Q: What does SevenNet-l3i5 (machine-learned potential) give for NaUO4 (R-3m, rhombohedral)?
A: The lowest optical phonon at the zone centre (negative if imaginary) is 96.83 cm⁻¹.

Q: What does DFT (PBEsol) give for La3TaS7 (Cmcm, orthorhombic) ((001) in-plane biaxial strain of +2%)?
A: The energy relative to the unstrained cell is 7.577 meV/atom and the mean in-plane stress, positive in tension is 2.763 GPa.

Task: estimate the HSE06 hybrid DFT result for W3MoS8 (Imm2, orthorhombic) (at a pressure of 8 GPa).
Answer: calculated smallest direct gap 2.030 eV
Measurements on Mo0.25W0.75S2 (alloy, P63/mmc) find a band gap of 2.27 eV (1 layer, 300 K, scanning tunnelling spectroscopy).

Task: estimate the DFT-LDA result for polar orthorhombic zirconia (+4.5% [010]/[100] shear strain).
Answer: calculated smallest direct gap 3.938 eV
When unstrained ZrO2 (monoclinic, P21/c) is measured, the smallest direct gap is 5.3 eV (electron energy loss spectroscopy).

Task: estimate the r2SCAN meta-GGA result for Pd5AuIn4 (P4/mmm, tetragonal) ((100) in-plane biaxial strain of +2%).
Answer: density of states within about 0.2 eV of the Fermi level 0.326 states/eV per atom, energy relative to the unstrained cell 3.399 meV/atom and mean in-plane stress, positive in tension 1.789 GPa

Task: estimate the r2SCAN+rVV10 result for CdGe2O2Cl2 (C2/m, monoclinic).
Answer: calculated smallest direct gap 2.642 eV

Q: What does r2SCAN meta-GGA give for Pd4NiAgSn2 (Pmmm, orthorhombic)?
A: The formation energy is -0.3 eV per atom.

Task: estimate the rSCAN result for SrMg6Al2 (P4/mmm, tetragonal) ((001) in-plane biaxial strain of -0.75%) (remark: doubtful).
Answer: density of states within about 0.2 eV of the Fermi level 0.351 states/eV per atom

Task: estimate the DFT (PBEsol) result for MgNiAg4Si2S8 (Amm2, orthorhombic).
Answer: volume 20 Å³ per atom

Q: What does B3LYP give for YAlCl6 (C2, monoclinic)?
A: The calculated smallest direct gap is 6.312 eV.

Task: estimate the r2SCAN meta-GGA result for Ta3Ni (Cmmm, orthorhombic) (at a pressure of 8 GPa).
Answer: density of states within about 0.2 eV of the Fermi level 0.923 states/eV per atom and mean Fermi velocity 3.949 10⁵ m/s

Q: What does r2SCAN+D3(BJ) give for CH7F5N6O2S (P-1, triclinic) (at a pressure of 3 GPa)?
A: The lowest optical phonon at the zone centre (negative if imaginary) is 53.30 cm⁻¹.

Task: estimate the GW (G0W0 from r2SCAN) result for La3AgO6 (P2/m) (on the lattice of La3CuO6).
Answer: calculated band gap 2.8 eV

Task: estimate the AK13 result for MgZn3SeTe3 (P3m1, trigonal) (keeping the MgCd3SeTe3 lattice).
Answer: hole mass (harmonic mean over directions) 0.441 m_e

Q: What does r2SCAN-L give for L10 FeNi (+2.4% strain along the [001] axis, no transverse cell relaxation)?
A: The calculated band gap is 0.0 eV.

Q: What does DFT (PBEsol) give for ReFe2Al (F-43m, cubic) (remark: without LO-TO splitting)?
A: The highest zone-center phonon frequency is 371 cm⁻¹.

Q: What does r2SCAN meta-GGA give for NiZn2O4 (Imma, orthorhombic) (remark: doubtful: the average over energy may be far from the value at the Fermi level itself, and can even change the other way)?
A: The density of states within about 0.4 eV of the Fermi level is 0.336 states/eV per atom.

Task: estimate the r2SCAN meta-GGA result for Sn3GeSe4 (R3m, rhombohedral) (+1% strain along the [0001] axis, no transverse cell relaxation).
Answer: calculated band gap 0.3 eV

Q: What does HSE06 hybrid DFT give for Ru4Co5 (I4/mmm)?
A: The volume is 13 Å³ per atom.

Q: What does DFT-LDA give for Au3Pd (I4/mmm, tetragonal) (keeping the Au3Cu lattice) (remark: doubtful)?
A: The mean Fermi velocity is 9.953 10⁵ m/s.

Q: What does PBEsol+DMFT give for Ba2PtNi3 (R-3m, rhombohedral)?
A: The largest lasting moment of a d shell in the paramagnet is 0.088 μB, the largest instantaneous moment of a d shell is 0.928 μB and the mass enhancement of the quasiparticles is 1.405.

Task: estimate the DFT-LDA result for Pb2Ti4O9F2 (C2/m).
Answer: hole mass (harmonic mean over directions) 2.229 m_e

Task: estimate the HSE06 hybrid DFT result for AlGaN2 (P-3m1).
Answer: calculated smallest direct gap 3.586 eV and median energy of the optical transitions 9.768 eV

Task: estimate the rev-vdW-DF2 result for Sn2SeTe (Cm, monoclinic) (+1% [100] uniaxial strain).
Answer: volume 30 Å³ per atom